monoclinic Ca$_2$CrPO$_7$ (Cm, no. 8) by HISS (remark: doubtful) -> calculated widest gap near the Fermi level 3.360 eV
orthorhombic lanthanum gallium oxide, substitutional Se impurity at the O site (site 2 of 2), substituted fraction x = 1/24 by HSE (remark: doubtful: the cells may differ in a second way, such as a distortion that only some of them made, so their differences needn't come from the stated change) -> calculated widest gap near the Fermi level 4.207 eV, calculated gap between filled and empty levels 4.207 eV [experiment: undoped LaGaO3 (Pnma): band gap = 4.4 eV]
rhombohedral BeCdZn$_2$S$_4$ (R3m, no. 160) by revM06 -> calculated widest gap near the Fermi level 4.405 eV, calculated gap between filled and empty levels 4.405 eV
GaAl3P4 (Pmm2), neutral Ga vacancy, under -0.75% of biaxial strain in the (100) plane ({110} on the underlying cubic axes), 32-atom cell by EV93 (remark: doubtful: the moment doesn't fit the electron count, so bands are partly filled on this k-mesh) -> calculated widest gap near the Fermi level 1.564 eV, calculated gap between filled and empty levels 0.000 eV
monoclinic ordered InSe$_{0.5}$S$_{0.5}$ (P2/m, no. 10) by r2SCAN-L -> calculated widest gap near the Fermi level 1.187 eV, calculated gap between filled and empty levels 1.187 eV
tetragonal Sr$_2$FeAsO$_6$ (I4/m, no. 87), substitutional Mn impurity at the Fe site, substituted fraction x = 1/4 by r2SCANh (remark: not the ground state) -> calculated widest gap near the Fermi level 1.542 eV, calculated gap between filled and empty levels 1.542 eV, net spin moment of the cell 19 μB, largest spin moment on one atom 4.102 μB
Ba2YAuO6 (Fm-3m), neutral Y vacancy, 40-atom cell by HSE -> calculated widest gap near the Fermi level 1.644 eV, calculated gap between filled and empty levels 1.180 eV, net spin moment of the cell 3 μB, largest spin moment on one atom 0.362 μB
hexagonal InGaO$_3$, substitutional Ni impurity at the Ga site, substituted fraction x = 1/8 by M11 (remark: doubtful) -> calculated widest gap near the Fermi level 2.683 eV [experiment: undoped InGaO3 (β-Ga2O3 type, C2/m): band gap = 3.3 eV (approximate)]
rhombohedral CdHgZn$_5$Te$_7$ (R3m, no. 160), neutral Zn vacancy (site 1 of 5), 42 atoms per supercell by r²SCAN (remark: doubtful) -> calculated widest gap near the Fermi level 0.890 eV
monoclinic SnZrGe$_2$O$_7$ (C2, no. 5) by ωB97X -> calculated widest gap near the Fermi level 8.732 eV, calculated gap between filled and empty levels 8.732 eV
monoclinic ordered In$_{0.125}$Ga$_{0.875}$N (Pm, no. 6), substitutional Al impurity at the Ga site (site 2 of 7), substituted fraction x = 1/14 by B3LYP -> calculated widest gap near the Fermi level 3.096 eV, calculated gap between filled and empty levels 3.096 eV
rhombohedral magnesium telluride (R-3m, no. 166) by HISS -> calculated widest gap near the Fermi level 3.060 eV, calculated gap between filled and empty levels 3.060 eV [experiment: MgTe (F-43m): band gap = 3.5 eV (quoted in the Experimental column of Table 1)]
Bi2Sb4Se4Te5 (P1), P substituting for Sb (site 3 of 4), 1 in 8 by r2SCANh -> calculated widest gap near the Fermi level 0.618 eV, calculated gap between filled and empty levels 0.618 eV
tetragonal Cs$_3$CdCl$_5$ (I4/mcm, no. 140) by PBE0-1/3 -> calculated widest gap near the Fermi level 6.436 eV, calculated gap between filled and empty levels 6.436 eV
triclinic SrV$_4$O$_{10}$ (P-1, no. 2) by r2SCANh (remark: doubtful) -> calculated widest gap near the Fermi level 1.958 eV
orthorhombic YSc$_4$AlN$_6$ (Pmmm, no. 47), substitutional Mg impurity at the Sc site (site 2 of 2), substituted fraction x = 1/8 by HSE -> calculated widest gap near the Fermi level 1.347 eV, calculated gap between filled and empty levels 0.000 eV